First-principles data

We ran rev-vdW-DF2 on Ge₂SbBiS₅ (P3m1, no. 156) and found that its density is 5.130 g/cm³, its mean distance to the nearest neighbour is 2.710 Å, its lattice constant a is 3.909 Å, its lattice constant c is 15.57 Å and its mean distance from the Bi site to its 6 nearest neighbours is 2.846 Å.

When GeSn₂ (P3̄m1, no. 164) is calculated with GFN1-xTB (tight binding), the volume is 30 Å³/atom.

We ran PBEsol on Ru₃CoSi₈ (Pm3̄m, no. 221) and found that its volume is 14 Å³/atom.

We ran MACE-MPA-0+D3(BJ) (machine-learned potential) on Al₂PAs (Cm, no. 8) (+1% uniaxial strain along [100]) and found that its energy relative to the unstrained cell is 0.893 meV/atom and its uniaxial stress, positive in tension is 1.341 GPa.

When SrCaZrTiO6 (P-42c) (-1% uniaxial strain along [001]) is calculated with LDA, the mean transverse strain is 0.301 %.

We ran PET-OMAD-S+D3(BJ) (machine-learned potential) on Hf₂S₃Se (P3m1, no. 156) and found that its elastic constant C44 is 20.85 GPa.

When Sn₂HgCa (P4/mmm, no. 123) is calculated with PET-OMat-S (machine-learned potential), the shear modulus (Hill average) is 14.94 GPa, the Young's modulus (Hill average) is 39.93 GPa, the elastic constant C11 is 60.54 GPa, the elastic constant C12 is 40.29 GPa, the elastic constant C13 is 25.02 GPa and the elastic constant C33 is 65.19 GPa.

When Mo₃WTaP₅ (P3m1, no. 156) is calculated with PET-MAD-S 1.6 (machine-learned potential), the shear modulus (Hill average) is 126.1 GPa, the Young's modulus (Hill average) is 312.8 GPa, the elastic constant C11 is 320.9 GPa, the elastic constant C12 is 97.53 GPa, the elastic constant C13 is 144.1 GPa and the elastic constant C33 is 424.2 GPa.

When Mo₄Se₅Te₃ (P3m1, no. 156) is calculated with HSE06@PBE, the calculated smallest direct gap is 1.373 eV.

When LiC (Immm, no. 71) (+1% biaxial strain in the (001) plane) is calculated with MACE-MPA-0 (machine-learned potential) (remark: without LO-TO splitting), the highest zone-center phonon frequency is 1764 cm-1. Experiment gives unstrained LiC (Immm) a highest zone-centre phonon of 1872 cm⁻¹ (powder, Raman at room temperature).

We ran PBEsol on Pd2GeSi (P21/m) (+0.75% biaxial strain in the (010) plane) and found that its longest distance from Ge to its first shell of neighbours is 2.856 Å and its strain normal to the (010) plane is -1.276 %.

When orthorhombic barium titanate (+0.5% biaxial strain in the (001) plane) is calculated with LDA, the mean electronic relative permittivity is 5.613 and the long-wavelength refractive index (mean over directions) is 2.369. Experimentally, unstrained BaTiO3 (P4mm) has an electronic permittivity of 5.8 (from n squared). Experimentally, unstrained BaTiO3 (orthorhombic, Amm2) has a refractive index of 2.395 (at 589 nm, least principal value).

We ran r2SCAN on AlGa₅P₄As₂ (Cm, no. 8) (remark: doubtful) and found that its mean electron effective mass is 0.33 m_e.

We ran PBE on Pt₃S₄Se₂ (P3̄m1, no. 164) (remark: doubtful: it includes the strain energy of another functional's geometry) and found that its formation energy is -0.3 eV/atom.

We ran revPBE on KYHf2O6 (Amm2) (on the lattice of KLaHf2O6) and found that its calculated band gap is 4.0 eV.

When 1T-platinum diselenide (P3̄m1, no. 164) (+1.2% biaxial strain in the (0001) plane) is calculated with LDA, the density of states within about 0.2 eV of the Fermi level is 0.256 states/eV per atom.

We ran PBEsol+D3(BJ) on Al₄SbAs₃ (P4̄3m, no. 215) (-1.5% uniaxial strain along [001]) and found that its mean electron effective mass is 0.17 m_e.

We ran PBE on a nanosheet of MoW₃S₈ and found that its ionization energy is 5.7 eV.

When AlBNSb (R3m) is calculated with PET-OMat-S (machine-learned potential), the bulk modulus is 105 GPa.

We ran PBE+U on NbCrCuO₄ (C222₁, no. 20) and found that its largest spin moment on one atom is 3.670 μB.

We ran MACE-MPA-0 (machine-learned potential) on Al₄Ru₃Ti₇ (P4mm, no. 99) and found that its volume is 16 Å³/atom.

When Ti₂V₂Si₃Sn (Pm, no. 6) is calculated with PBE, the volume is 16 Å³/atom.

When PdCdSb3 (I4mm) is calculated with PET-OMat-S (machine-learned potential) (remark: doubtful: it includes the strain energy of another functional's geometry), the formation energy is 0.0 eV/atom.

When thallium bismuth telluride (TlBiTe₂) (R3̄m, no. 166) is calculated with SevenNet-0 (machine-learned potential), the elastic constant C44 is 17.21 GPa, the Poisson's ratio (Hill average) is 0.296, the longitudinal speed of sound in a polycrystal is 2.352 km/s, the transverse speed of sound in a polycrystal is 1.265 km/s and the elastic Debye temperature is 127.0 K.

When Cu2InGaSe4 (I-4) is calculated with PBEsol, the formation energy is -0.4 eV/atom.

We ran PBE on maslovite (BiPtTe) (+1% biaxial strain in the (001) plane, other dimensions held) and found that its mean distance to the nearest neighbour is 2.801 Å, its shortest distance from Bi to its first shell of neighbours is 2.838 Å and its longest distance from Bi to its first shell of neighbours is 3.034 Å.

When AlGaIn₂P₄ (R3m, no. 160) (+2.4% uniaxial strain along [11-20]) is calculated with vdW-DF2, the mean electron effective mass is 0.10 m_e.

We ran PBE on Ge₂Sb₂Se₂Te₃ (Cm, no. 8) and found that its formation energy is -0.1 eV/atom.

We ran SevenNet-l3i5+D3(BJ) (machine-learned potential) on WSSe (R3m, no. 160) (remark: without LO-TO splitting) and found that its highest zone-center phonon frequency is 402 cm-1. As measured, WSSe (P3m1) has a highest zone-centre phonon of 422 cm⁻¹ (film, 1 layer, 10 K, Raman).

We ran PBEsol on HfTiO₄ (Cmmm, no. 65) (+0.8% biaxial strain in the (001) plane) and found that its longest distance from O to its first shell of neighbours is 2.106 Å and its strain normal to the (001) plane is -0.508 %.

When Nb₄TaN₅ (R3̄m, no. 166) (at 16 GPa) is calculated with SevenNet-0 (machine-learned potential), the volume is 10 Å³/atom.

We ran PBE on CsAgO (Cmcm) (on the lattice of CsAuO) and found that its calculated band gap is 1.4 eV.